monoclinic TaW₂Mo (#6); EAM (force field); volume: 16 Å3/atom
orthorhombic CdMgS₂ (#31), uniaxial strain ∥ [001]: +2.4%; hybrid DFT (HSE06); calculated min. direct gap: 2.980 eV
rock-salt CaSe (Fm-3m); hybrid DFT (HSE06); calculated band gap: 3.0 eV; vs experiment: band gap 3.85 eV (NaCl type, single crystal, 2 K, indirect, X conduction band to Gamma valence band)
Rb4SeTe (R-3m); DFT (PBEsol); formation energy from the elements: -1.0 eV atom⁻¹
Na2Bi2O2SSe (P4mm), +1.5% uniaxial strain along [001], other dimensions held; DFT (r2SCAN); mean nearest-neighbor separation: 2.545 angstrom; d_min(Na–first shell): 2.709 angstrom; longest Na–X distance (X = first-shell neighbor): 2.856 angstrom
CoNiRu4 (P4/mmm); hybrid DFT (HSE06); calculated band gap: 0.0 eV
Ca2Au2AsP (Cm); DFT (PBEsol); volume: 21 Å3/atom
hexagonal RbAlPH (#186); DFT-LDA (remark: doubtful: it includes the strain energy of another functional's geometry); formation energy from the elements: -0.5 eV atom⁻¹
LuNbO4 (P4/nbm); MACE-MPA-0+D3(BJ) (machine-learned potential); volume: 12 Å3/atom
triclinic AuInTe₂ (#1), biaxially strained by +1.6% in the (001) plane; DFT (PBEsol); min. optical phonon freq. at Γ (imag. as negative): 17.07 cm⁻¹
tetragonal BSi₂As (#122), biaxially strained by +0.75% in the (001) plane; evGW0@r2SCAN; calculated band gap: 0.7 eV
cubic LiTeF₆ (#225); DFT (r2SCAN); formation energy from the elements: -2.3 eV atom⁻¹
orthorhombic PbO (#44), biaxially strained by -0.8% in the (001) plane; DFT (PBEsol); volume: 19 Å3/atom; vs experiment: unstrained PbO (P4/nmm): volume 19.67 Å³/atom (182 K, diffraction)
SiP (R3m), +3% uniaxial strain along [1-100]; r2SCAN+D3(BJ); E_strain: 9.929 meV per atom; stress along the uniaxial loading direction (positive for tension): 5.225 GPa
Ti2RuMoC4 (P2/m); LAK; mean density of states in a window of roughly ±0.2 eV centred on EF: 0.274 states/eV per atom
Sc4SnO2Se (P-6m2); MACE-MPA-0 (machine-learned potential); formation energy from the elements: -2.0 eV atom⁻¹